First-principles data

[HSE06+D3] chalcopyrite AgGaS2 (space group I-42d): theoretical smallest valence-to-conduction band separation at the same k-point = 2.36 eV, theoretical band gap in the presence of spin-orbit coupling = 2.35 eV, density ρ = 4.81 g/cc, formation energy ΔE_cp relative to the most competing phases = -72 meV per atom [experiment: band gap = 2.73 eV (direct), band gap = 2.7 eV, density = 4.58 g/cm³]
[G0W0 with spin-orbit coupling] orthorhombic AsPO4 (space group Pnma): theoretical band gap = 7.98 eV
[r²SCAN] trigonal BaMg2Bi2 intermetallic (space group P-3m1): cell volume per atom = 34.3 Å³/atom [experiment: volume = 33.63 Å³/atom (diffraction)]
[r²SCAN] tetragonal Fe3Rh4Ge (iron rhodium germanide) (space group P4/mmm): shear modulus = 87 GPa, Young's modulus = 229 GPa
[r²SCAN+U] trigonal Al2MoF9 (aluminum molybdenum fluoride) (space group P-3m1): largest atomic magnetic moment = 1.75 μB, volume magnetization μ_0M = 0.00 T, FM stabilisation energy against the most favourable competing order = -1 meV per magnetic atom
[r²SCAN+rVV10] orthorhombic CaZn2O3 (calcium zinc oxide) (space group Immm): density ρ = 5.33 g/cc, formation energy ΔE_cp relative to the most competing phases = 98 meV per atom, crystal binding energy relative to isolated atoms = 4.46 eV atom⁻¹
[r²SCAN] trigonal Co2Al3 intermetallic (space group P-3m1): shear modulus = 89 GPa, Young's modulus = 217 GPa
[r²SCAN] tetragonal TiRe2 intermetallic (space group I4/mmm), (001) surface plane: vacuum work function = 3.29 eV
[diffusion Monte Carlo on cohesion (with LDA's fixed nodes, against r²SCAN+rVV10)] monoclinic SrIBr2 (space group C2/m): DMC correction to the cohesive energy = -0.05 eV atom⁻¹
[r²SCAN] monoclinic ordered Hf2.5Zr0.5C2 (space group C2/m): cell volume per atom = 15.0 Å³/atom
[r²SCAN] orthorhombic Ca2AsF (space group Pmmn): cell volume per atom = 22.3 Å³/atom
[HSE] triclinic Bi2FeGaO6 (bismuth iron gallium oxide) (space group P1): largest atomic magnetic moment = 3.79 μB, volume magnetization μ_0M = 0.00 T, FM stabilisation energy against the most favourable competing order = -67 meV per magnetic atom
[r²SCAN] BiMg2FeO6 (space group R3): cell volume per atom = 11.1 Å³/atom
[r²SCAN] YAl3N4 (space group Cm), (010) surface: ionization potential (IP) = 4.21 eV
[r²SCAN+rVV10] trigonal GeSiTe3 (space group P-31m): theoretical band gap = 0.00 eV
[G0W0 with spin-orbit coupling] ferroelectric LiTaO3 (space group R3c): theoretical band gap = 5.77 eV [experiment: band gap = 4.8 eV (powder, UV-vis diffuse reflectance)]
[the RPA on formation and cohesion (on r²SCAN's orbitals)] La5Sb4S (space group I4/m): compound formation energy from RPA total energies = -1.55 eV atom⁻¹
[HSE] monoclinic AgIr(SO4)2 (space group C2/m): theoretical band gap = 3.66 eV
[r²SCAN] tetragonal Pd8In intermetallic (space group I4/mmm), (301) surface plane: surface energy = 1.45 J/m2
[HSE] rhombohedral TeF6 (space group R-3): theoretical band gap = 7.20 eV
[r²SCAN] rhombohedral ThB2C (space group R-3m): shear modulus = 129 GPa, Young's modulus = 314 GPa
[r²SCAN+rVV10] tetragonal CaSnSe2 (calcium tin selenide) (space group P4/mmm): shear modulus = 31 GPa, Young's modulus = 79 GPa
[r²SCAN] V6W3Mo (space group P21/m): formation energy per atom = -0.08 eV atom⁻¹
[r²SCAN] hexagonal Ti2Sn intermetallic (space group P6_3/mmc), (11-20) surface plane: surface energy = 1.46 J/m2
[r²SCAN+rVV10] tetragonal AgGaGeTe4 (space group I-4): bulk modulus K = 34 GPa
[r²SCAN+U] orthorhombic Ca2VO4 (calcium vanadium oxide) (space group Pbam): density ρ = 3.89 g/cc, formation energy ΔE_cp relative to the most competing phases = 24 meV per atom
[r²SCAN] Ni3Sn-type Sc3In, (20-21) surface plane: vacuum work function = 3.60 eV
[r²SCAN] half-Heusler MnCoSb, (210) surface plane: surface energy = 1.50 J/m2
[r²SCAN] orthorhombic HfTiNi2H6 (hafnium titanium nickel hydride) (space group Amm2): cell volume per atom = 7.2 Å³/atom
[r²SCAN] monoclinic Hf4CuSi4 (hafnium copper silicide) (space group C2/m), (001) surface plane: surface energy = 2.00 J/m2
[r²SCAN] tetragonal Sr2RhO4 (strontium rhodium oxide) (space group I4/mmm) (remark: the magnetic order is undecided): total magnetic moment per atom = 0.16 μB/atom
[r²SCAN] cubic Ta2MoOs intermetallic (space group F-43m): shear modulus = 117 GPa, Young's modulus = 307 GPa